{"compound": "rhombohedral GaAl3O6", "space_group": "R-3c", "method": "PBE0", "theoretical least direct gap [eV]": 7.77, "density [g/cm³]": 4.68, "energy above competing phases [meV/atom]": 17, "experimental value": "GaAl3O6 (alloy, R-3c): band gap = 7.88 eV (film, XPS energy-loss onset)"}
{"compound": "(100)-oriented orthorhombic BaSrGe surface", "space_group": "Pnma", "method": "r2SCAN meta-GGA", "remark": "on (100), with the saddle 0.03 eV below the gas", "barrier to splitting gaseous NH3 in r2SCAN [eV]": 0.00}
{"compound": "IrNb3Mo2Te8", "space_group": "P1", "system": "(001) surface, slab: large", "method": "RPBE", "adsorption energy of H by RPBE [eV]": -0.25, "adsorption energy of S by RPBE [eV]": -0.95, "adsorption energy of H less that of S by RPBE [eV]": 0.70}
{"compound": "monoclinic TiV2O7", "space_group": "C2/m", "method": "r2SCAN meta-GGA", "density [g/cm³]": 3.64, "energy above competing phases [meV/atom]": 63, "cohesive energy [eV/atom]": 6.08}